Computed values

1. CaFeSi2O6 [C2/c]: BEEF-vdW volume 11.7 Å³ per atom [experiment: volume 11.23 Å³/atom (100 K, diffraction)]
2. B11 AuTi: rVV10 volume 17.5 Å³ per atom [experiment: AuTi (Pm-3m): volume 17.23 Å³/atom (diffraction)]
3. HoIr [Pm-3m]: rev-vdW-DF2 volume 19.4 Å³ per atom [experiment: volume 19.36 Å³/atom (diffraction)]
4. Nd4InSbS9 [P43212]: PBE0 volume 24.2 Å³ per atom [experiment: volume 23.53 Å³/atom (293 K, diffraction)]